DFT results

According to DFT-PBEsol, Ni₅In₂ [Cccm, #66] (+1.5% (001) biaxial strain) has an atomic volume of 13 Å3/atom. At the rVV10 level, C3H3BrN2S3 [P21/m] (remark: without LO-TO splitting) shows a highest-frequency Γ mode without LO–TO splitting of 3067 1/cm. According to DFT-PBEsol, GaAl₃B₂N₆ [P3m1, #156] has an atomic volume of 9 Å3/atom. At the DFT-r2SCAN level, Mn3Pd [P-4m2] shows a DOS within ~0.4 eV of EF of 0.568 states/eV per atom and a max. atomic spin moment ms of 3.971 μB. According to r2SCAN+D3(BJ), Pb₄H₆Cl₁₀Si₄ [P1̄, #2] (under uniaxial strain of -1.2% in the [100] direction) (remark: doubtful) has an effective mass of electrons of 1.01 m_e. According to rev-vdW-DF2, Co₅Ni₃ [I4̄m2, #119] (remark: doubtful: it includes the strain energy of another functional's geometry) has a ΔHf of 0.0 eV/atom. According to LDA (VWN), PuGa₃ [Pm3̄m, #221] has a magnetic moment per atom of 0.0 Bohr magnetons per atom. At the DFT-r2SCAN level, Zr2TeSe [Pmc21] shows a DOS within ~0.4 eV of EF of 0.395 states/eV per atom. At the DFT-PBEsol level, americium monoantimonide (AmSb) [R3̄m, #166] (remark: doubtful) shows a c lattice constant of 10.81 Å. At the HSE06+D3 level, InSb₃S₂Te₄ [Pm, #6] (-1% (001) biaxial strain) shows a longest In–neighbour distance in the first coordination sphere of 3.491 Å and a strain along the (001) plane normal of 1.323 %. According to PBEsol+SOC, MnCoGe [P6₃/mmc, #194] has a DOS within ~0.2 eV of EF of 0.792 states/eV per atom, a max. atomic spin moment ms of 2.493 μB and a largest single-atom μ_orb (magnitude) of 0.021 μB. In the lab, MnCoGe (P63/mmc) shows an ordered moment of 2.4 μB (hexagonal Ni2In-type, for Mn, NMR). At the DFT-r2SCAN level, Ag₅Te₂Cl [C2/m, #12] (at the lattice parameters of Ag₅Se₂Cl) shows an effective mass of electrons of 0.19 m_e.